Calculated properties

Co3BSn [Pm-3m] by PBEsol+DMFT -> theoretical VBM–CBM gap 0.00 eV
Mn5Fe2 [C2/c] by PBEsol+DMFT -> theoretical VBM–CBM gap 0.00 eV
CdZnSSe [Pmn21], (100) surface, 14.2 Å film by HSE06 -> theoretical VBM–CBM gap 2.61 eV; vs measured: Cd0.5Zn0.5S0.5Se0.5 (wurtzite, P63mc): band gap 2.43 eV (film, 300 K, optical transmission)
Na2BrCl [P4/mmm] by PBEsol -> theoretical VBM–CBM gap 4.45 eV
FeNiGe [P-62m] by HSE12 -> theoretical VBM–CBM gap 0.00 eV
NaTbSe2 [R-3m] by HSE06 -> theoretical VBM–CBM gap 2.50 eV
ScTiTaO6 [P4_2nm] by HSE06 -> theoretical VBM–CBM gap 3.89 eV
ScHfP2(10-10) [R-3m], 5.3 Å thick by r2SCAN -> theoretical VBM–CBM gap 0.00 eV